- TeSe11 (C2): PBE+D3(BJ) V/N 25 A^3/atom
- NaN3 (C2/m), at 3 GPa: GLLB-SC me* 1.39 m₀
- Zr3GeO8 (Pmmm): SevenNet-0 (machine-learned potential) enthalpy of formation -2.8 eV atom⁻¹
- WHfO5 (Pmn21), under uniaxial strain of -0.5% in the [100] direction: HSE06@PBE computed smallest valence-to-conduction band gap at the same k-point 2.532 eV
- Bi3SbTe6, sheet, -2.4% biaxial strain in its plane: hybrid DFT (HSE06) CBM depth below vacuum 3.8 eV
- PbCaFeBiO6 (F-43m): DFT-PBE crystal density 7.337 g cm⁻³, mean nearest-neighbour (NN) spacing 2.123 Å, a-axis length 8.196 Å, average nearest-neighbor distance at the 6-coordinate Bi site 2.210 Å
- MoCrN2 (Pmm2), -1.5% equibiaxial strain in (001): SevenNet-0 (machine-learned potential) E_strained − E_unstrained 7.502 meV per atom, average in-plane stress (tensile positive) -8.430 GPa
- rock-salt silver monochloride (Fm-3m), -3% equibiaxial strain in (110): PET-OMAD-S (machine-learned potential) E_strained − E_unstrained 4.505 meV per atom, average in-plane stress (tensile positive) -1.151 GPa
- TaGaSi (P3212): DFT-PBEsol crystal density 10.12 g cm⁻³, mean nearest-neighbour (NN) spacing 2.632 Å, a-axis length 4.863 Å, cell parameter along the c axis 6.698 Å, average nearest-neighbor distance at the 10-coordinate Ga site 2.743 Å
- ScSbSTe2 (R3m): DFT (LDA) V/N 26 A^3/atom
- Sr2TiSnO6 (I4/m), +1% uniaxial strain along [110]: GLLB-SC computed band-gap energy 5.0 eV
- antiperovskite SnCa3O, -1.5% equibiaxial strain in (001): DFT-PBE V/N 22 A^3/atom [measured: unstrained SnCa3O (Pm-3m): volume 22.59 Å³/atom (diffraction)]
- MoIrO5 (Amm2), +1.2% equibiaxial strain in (001): DFT (r2SCAN) longest Ir–neighbour distance in the first coordination sphere 2.053 Å, strain along the (001) plane normal -0.465 %
- ordered Sn0.5Si0.5O2 (P2): DFT-PBEsol V/N 17 A^3/atom
- Na6AsBi (P-6m2): hybrid DFT (HSE06) computed band-gap energy 0.2 eV
- Hf2SnBaO6 (Pmm2), ε_biax = +1.6% in the (001) plane, all other strains zero: GLLB-SC computed smallest valence-to-conduction band gap at the same k-point 5.030 eV
- CuVI2F (C2/m), at p = 1.5 GPa: WC total magnetic moment per atom 0.0 μB/atom
- ordered AlP0.5As0.5 (R3m): GFN1-xTB (tight binding) single-crystal elastic constant C44 29.44 GPa, ν_VRH 0.290, empirical Vickers hardness estimate 5.070 GPa, aggregate compressional wave velocity VP 6.057 km s⁻¹, shear sound speed (polycrystalline) 3.294 km s⁻¹, Debye temperature derived from elastic moduli 393.8 K
- Al4IrPt3 (R3), under uniaxial strain of +2% in the [0001] direction: PET-MAD-S 1.6 (machine-learned potential) E_strained − E_unstrained 3.691 meV per atom, applied uniaxial stress (σ > 0 for tension) 3.977 GPa
- Pb3Ag (I4/mmm), +0.75% equibiaxial strain in (100): DFT-PBEsol electronic density of states near the Fermi level (within about 0.2 eV) 0.414 states/eV per atom, mean carrier speed at the Fermi energy 9.954 10⁵ m/s, E_strained − E_unstrained 0.223 meV per atom, average in-plane stress (tensile positive) 0.093 GPa
- SrMg2Bi2 (P-3m1): DFT (r2SCAN) computed smallest valence-to-conduction band gap at the same k-point 1.094 eV
- ordered Cd0.75Hg0.25S0.75Se0.25 (P3m1), +2.4% shear deformation between [1-100] and [11-20]: DFT-PBE E_strained − E_unstrained 0.752 meV per atom, shearing stress (τ) 0.370 GPa
- TaCrMo2P4 (Pmm2): PET-OMat-S (machine-learned potential) V/N 14 A^3/atom
- ordered Zr0.5Ti0.5Se2 (I-4m2): MS2 electronic density of states near the Fermi level (within about 0.2 eV) 0.174 states/eV per atom
- stannite-type copper zinc tin selenide, +2.4% equibiaxial strain in (001): DFT (r2SCAN) strain along the (001) plane normal -2.995 %
- Ta3Al5 (Pmmm): PET-OMat-S (machine-learned potential) V/N 16 A^3/atom
- GaAlP2 (Pmc21): GFN1-xTB (tight binding) V/N 22 A^3/atom
- PdPtFe2 (P4/mmm): DFT-PBEsol total magnetic moment per atom 1.6 μB/atom
- Ti2SnPb3O9 (Pmm2), +2.4% equibiaxial strain in (010): DFT-PBE harmonic average of the effective mass of holes over crystal directions 0.741 m₀, E_strained − E_unstrained 4.651 meV per atom, average in-plane stress (tensile positive) 2.291 GPa
- CrN (chromium(III) nitride) (I4/mmm), -2.4% equibiaxial strain in (001): DFT-PBEsol total magnetic moment per atom 0.0 μB/atom
- AsSbSTe2 (Pm): DFT-PBEsol enthalpy of formation -0.1 eV atom⁻¹
- ReWS2Te2 (P-6m2): rev-vdW-DF2 V/N 22 A^3/atom